DFT results

With HSE06, we obtain for a sheet of Hf2ZrS5Se a CBM depth below vacuum of 4.90 eV.

Calculations on LaBiGa2O6 (I-42m) with HSE06 yield a computed direct band gap of 3.746 eV.

With PET-OMat-S (machine-learned potential), we obtain for Ta2WMo3C6 (Cm) (+3% axial strain in the [001] direction) a strain energy per atom of 9.137 meV/atom and a uniaxial normal stress (compression negative) of 8.729 GPa.

Calculations on KLaHf2Se6 (P4/mmm) (at 8 GPa) with PBE yield a cell parameter a of 5.026 Å, a lattice parameter c of 10.09 Å, a theoretical density of 6.573 g cm⁻³, an average nearest-neighbor distance ⟨dNN⟩ of 2.708 Å, a min. La–1NN distance of 3.334 Å and a maximum first-shell bond length around lanthanum of 3.554 Å.

With LDA, we obtain for ScGe2SbTe5 (P3m1) (remark: doubtful: it includes the strain energy of another functional's geometry) a formation energy from the elements of -0.39 eV/atom.

Calculations on MgCdZn2Te4 (P-4m2) with r2SCAN yield an average electron effective mass of 0.13 m_e.

With PBE+D3, we obtain for Sb2Te3 (R-3m) (remark: without LO-TO splitting) a highest Γ-point phonon frequency of 162 cm⁻¹. Experiment gives it a highest zone-centre phonon of 165.3 cm⁻¹ (rhombohedral layered tetradymite type, single crystal, 300 K, Raman spectroscopy).

Calculations on monoclinic HfO2 (P21/c) with SCAN yield a computed energy band gap of 4.49 eV. Experiment gives it a band gap of 6.0 eV (monoclinic, approximate).

With PBEsol, we obtain for Lu2MnS4 thiospinel (+0.5% axial strain in the [110] direction) a theoretical density of 5.696 g cm⁻³, an average nearest-neighbor distance ⟨dNN⟩ of 2.468 Å, a min. S–1NN distance of 2.395 Å, a maximum first-shell bond length around sulfur of 2.651 Å and a mean transverse normal strain of -0.165 %. Experimentally, unstrained Lu2MnS4 (spinel, Fd-3m) has a density of 5.44 g/cm³.

With PET-OMat-S (machine-learned potential), we obtain for Co2Pt2SiGe (P3m1) (remark: without LO-TO splitting) a highest Γ-point phonon frequency of 376 cm⁻¹.

With PBE+D3(BJ), we obtain for TeSe (P3221) ((0001) biaxial strain, ε = -0.8%) a (0001) out-of-plane strain of 0.591 %.

Calculations on ScAgSe2 (P212121) (cell parameters taken from LuAgSe2) with r2SCAN yield an average electron effective mass of 1.84 m_e.

Calculations on In6P5As (C222) with GFN1-xTB (tight binding) (remark: without LO-TO splitting) yield a highest Γ-point phonon frequency of 343 cm⁻¹.

Calculations on Y9Sc2InN12 (C2/m) (+1% uniaxial strain along [001]) with PET-OMat-S (machine-learned potential) yield a strain energy per atom of 1.218 meV/atom and a uniaxial normal stress (compression negative) of 2.829 GPa.

With SCAN, we obtain for 3C-SiC (F-43m) (-1.5% uniaxial strain along [001], other dimensions held) a frequency of the lowest Γ-point optical mode (negative values denote imaginary frequencies) of 798.6 cm⁻¹.

Calculations on ilmenite MgSnO3 (+0.75% axial strain in the [0001] direction) with PBEsol yield a strain energy per atom of 0.317 meV/atom and a uniaxial normal stress (compression negative) of 1.465 GPa.